With hybrid DFT (HSE06), we obtain for CuPd₂Pt (P4/mmm) an energy of formation of -0.13 eV per atom.
Calculations on B2 MnPd (Pm-3m) (ε_biax = +2.4% in the (001) plane) with SCAN (remark: not the ground state) yield a net moment of 2.26 μB per atom.
With hybrid DFT (HSE06), we obtain for H₄La₄S₂SeTe (C2/m) (ε_biax = -0.75% in the (010) plane) a calculated band gap of 2.69 eV.
Calculations on Y2AlSi2 (Immm) (-1% biaxial strain in the (001) plane) with HISS yield a lowest optical phonon at the zone centre (negative if imaginary) of 164.4 cm⁻¹.
Calculations on Ag₂BeI₄ (I-42m) with DFT-PBEsol yield a hole mass (harmonic mean over directions) of 0.540 m_e, a shear modulus (Hill average) of 7.04 GPa, a Young's modulus (Hill average) of 18.67 GPa, an elastic constant C11 of 23.57 GPa, an elastic constant C12 of 11.33 GPa and an elastic constant C13 of 17.01 GPa.
With DFT (r2SCAN), we obtain for AgIn₄Ni (P4/mmm) a resistivity times mean free path, ρλ (along c) of 12.80 10⁻¹⁶ Ω m².
Calculations on Al₃CoGa₂Nb₃ (P-62m) with DFT (LDA) (remark: doubtful) yield a volume of 14.8 Å³ per atom.
Calculations on Cd₃HgS₃Se (Pm) with DFT (r2SCAN) yield a mean electron mass of 0.10 electron masses.
With DFT-PBEsol, we obtain for Ca₆S₃SeTe₂ (C2) a mean electronic relative permittivity of 5.956 and a long-wavelength refractive index (mean over directions) of 2.441.
Calculations on HfS₄Se₂Ta₂ (P-3m1) with rVV10 yield a volume of 21.8 Å³ per atom.
With WC, we obtain for BrMgO₆Tl (P312) (remark: doubtful: it includes the strain energy of another functional's geometry) an energy of formation of -0.52 eV per atom.
With DFT (LDA), we obtain for ReB2-type ruthenium diboride a density of states within about 0.2 eV of the Fermi level of 0.349 states/eV per atom.
With DFT (r2SCAN), we obtain for CsK2Ag3Sb2 (R-3m) (remark: without LO-TO splitting) a top optical phonon of 199 cm⁻¹.
Calculations on Ga4Al2P5Sb (P3m1) with PET-OMat-S (machine-learned potential) yield a volume of 22.3 Å³ per atom.
Calculations on BaCu₃ (R-3m) with HSEsol yield a calculated band gap of 0.00 eV.
With DFT (LDA), we obtain for zinc-blende magnesium telluride (ε_[001] = -2.4%, uniaxial) a calculated band gap of 2.35 eV. In experiments on unstrained MgTe (F-43m), the band gap is 3.67 eV (2 K).